At the HSE06 level, PbRh5 (P2/m, #10) shows an average volume per atom of 15 A^3/atom.
According to PBEsol, Be2O4Pd (Cmmm, #65) has an average volume per atom of 8 A^3/atom.
According to WC, B1 NSc has an average volume per atom of 11 A^3/atom. Experimentally, it has a volume of 10.94 Å³/atom (diffraction).
According to r2SCAN, AuPdPtTi (I-4m2, #119) has an average volume per atom of 15 A^3/atom.
According to r2SCAN+rVV10, Au2Cu (C2/m, #12) has an average volume per atom of 15 A^3/atom.
At the WC level, KPZn (P63/mmc, #194) shows an average volume per atom of 24 A^3/atom. As measured, KPZn (P63/mmc) has a volume of 24.48 Å³/atom (diffraction).
At the r2SCAN+rVV10 level, As2GaIn5Sb4 (C2, #5) shows an average volume per atom of 31 A^3/atom.
According to PBEsol, Br3Rb (P-1, #2) has an average volume per atom of 41 A^3/atom.
At the WC level, BBaN3Sr2 (P4/mmm, #123) shows an average volume per atom of 19 A^3/atom.
According to HSE06, Mg6GaSn (Amm2) has an average volume per atom of 22 A^3/atom.
According to PET-MAD-S 1.6 (machine-learned potential), CGe2Pb2Sn3 (R3m, #160) has an average volume per atom of 29 A^3/atom.
At the r2SCAN level, AlCu2Mo (P4mm, #99) shows an average volume per atom of 13 A^3/atom.
At the PET-OMAD-S (machine-learned potential) level, CdGa2O4 (P-42m) shows an average volume per atom of 14 A^3/atom.
At the PBEsol level, F4LaTl (P4/mmm, #123) shows an average volume per atom of 18 A^3/atom.
According to MACE-MPA-0 (machine-learned potential), Cu2GaS4Sc (I-4, #82) has an average volume per atom of 20 A^3/atom.
At the PBEsol level, Cs2MgI3Cl (Immm) shows an average volume per atom of 40 A^3/atom.